Task: estimate the r2SCAN result for KMn2H5 in P-62m, no. 189.
Answer: formation energy -0.08 eV per atom

Task: estimate the r2SCAN+rVV10 result for Cs3FeBr5 in I4/mcm, no. 140.
Answer: density 4.18 g/cm³, energy above competing phases 7 meV/atom and cohesive energy 3.26 eV/atom

Task: estimate the r2SCAN result for RbPdAuCl4 in P4/mmm.
Answer: net magnetic moment 0.00 μB per atom

Task: estimate the r2SCAN+U result for LiCr2F6 in P42nm, no. 102.
Answer: largest atomic moment 3.10 μB, magnetisation 0.00 T and lead of parallel spins over the best other order -1.1 meV per magnetic atom

Q: What does HSE06 give for CsIrO4 in Pnma?
A: The calculated band gap is 1.88 eV.

Task: estimate the r2SCAN result for CaNiO3 in R-3, no. 148 (no spin).
Answer: density 4.37 g/cm³ and cohesive energy 4.87 eV/atom

Task: estimate the r2SCAN+U result for K2CuFeO4 in R-3m, no. 166.
Answer: density 4.44 g/cm³ and energy above competing phases 157 meV/atom

Task: estimate the r2SCAN result for Cs7Sm2Zn7 in P-3m1.
Answer: formation energy -0.08 eV per atom

Task: estimate the PBE result for orthorhombic BaBr2 in Pnma.
Answer: volume 35.5 Å³ per atom
In experiments on it, the volume is 33.90 Å³/atom (diffraction).

Task: estimate the r2SCAN result for manganese thiochromite (MnCr2S4) in C2/m, no. 12.
Answer: formation energy -1.08 eV per atom

Q: What does r2SCAN give for SrYPt4Si4 in P4mm, no. 99?
A: The volume is 17.7 Å³ per atom.

Q: What does r2SCAN+U+rVV10 give for manganese dibromide (MnBr2) in P-3m1, no. 164?
A: The net magnetic moment is 0.00 μB per atom.

Q: What does HSEsol give for KZn4P3 in R-3m, no. 166?
A: The volume is 19.6 Å³ per atom.
As measured, KZn4P3 (R-3m) has a volume of 20.19 Å³/atom (200 K, diffraction).

Q: What does r2SCAN give for Re2Ni3Ge in P-3m1?
A: The net magnetic moment is 0.00 μB per atom.

Q: What does r2SCAN give for Li3W2N4 in R-3m, no. 166?
A: The volume is 9.9 Å³ per atom.

Q: What does r2SCAN+rVV10 give for BaHfSe3 in Pnma, no. 62?
A: The volume is 27.6 Å³ per atom.

Q: What does r2SCAN+U+rVV10 give for Ti2Cl5 in Cm, no. 8?
A: The density is 2.76 g/cm³.

Task: estimate the r2SCAN result for Zr5Pb3Te in P63/mcm, no. 193.
Answer: formation energy -0.49 eV per atom

Q: What does r2SCAN+U give for RbCrF3 in Cmcm, no. 63?
A: The largest atomic moment is 3.11 μB, the magnetisation is 0.00 T and the lead of parallel spins over the best other order is -63.8 meV per magnetic atom.

Task: estimate the PBE result for cobalt metastannate (CoSnO3) in R-3, no. 148.
Answer: density 6.40 g/cm³, energy above competing phases 173 meV/atom, cohesive energy 4.66 eV/atom and states at Fermi level 0.04 per eV per atom

Q: What does HSE06 give for Hg3O2Cl2 in P21/c, no. 14?
A: The calculated least direct gap is 1.34 eV.

Q: What does r2SCAN give for Ba2Mn2GeAs3 in Pm, no. 6?
A: The density is 5.56 g/cm³, the energy above competing phases is 82 meV/atom, the cohesive energy is 3.76 eV/atom and the states at Fermi level is 0.10 per eV per atom.

Q: What does r2SCAN+rVV10 give for CsRbS in P-62m, no. 189?
A: The volume is 36.2 Å³ per atom.

Q: What does PBEsol+DMFT at 600 K, paramagnetic give for CaNbO3 in Pnma, no. 62?
A: The mass enhancement by DMFT is 1.4, the electronic heat capacity coefficient γ by DMFT, per formula unit is 7.5 mJ/(mol K²), the largest instantaneous local moment along one axis by DMFT is 1.50 μB, the paramagnet's largest lasting local moment along one axis by DMFT is 0.3 μB and the paramagnet's gap by DMFT is 0.0 eV.

Task: estimate the r2SCAN result for AlCrVS4 in Pmc21, no. 26.
Answer: calculated least direct gap 0.79 eV

Q: What does r2SCAN give for Ca13Ni2Sn2 in Immm, no. 71?
A: The volume is 32.7 Å³ per atom.

Task: estimate the r2SCAN+U+rVV10 result for vanadium ferrite (Fe2VO4) in Imma, no. 74.
Answer: largest atomic moment 3.70 μB, magnetisation 0.16 T and lead of parallel spins over the best other order -147 meV per magnetic atom
When Fe2VO4 (spinel, Fd-3m) is measured, the saturation moment per atom is 0.103 μB (4.2 K).

Q: What does HSE06 give for ordered Ca2Mg0.5Hg0.5P2 in Cm, no. 8?
A: The calculated least direct gap is 1.77 eV and the density is 3.58 g/cm³.

Q: What does r2SCAN+U fit to orders, mean field give for Ac2CoMnO6 in C2/m, no. 12?
A: The mean-field Curie temperature by the fit to orders is 489 K.

Q: What does r2SCAN give for Rb4Au5 in R-3m, no. 166?
A: The net magnetic moment is 0.00 μB per atom.

Q: What does r2SCAN give for YFe4B8 in Fmmm, no. 69?
A: The largest atomic moment is 1.19 μB, the magnetisation is 0.00 T, the size of the spin polarisation at Fermi level is 0.0 % and the lead of parallel spins over the best other order is -151 meV per magnetic atom.

Task: estimate the PBE result for FeCoRuGe in F-43m.
Answer: volume 12.7 Å³ per atom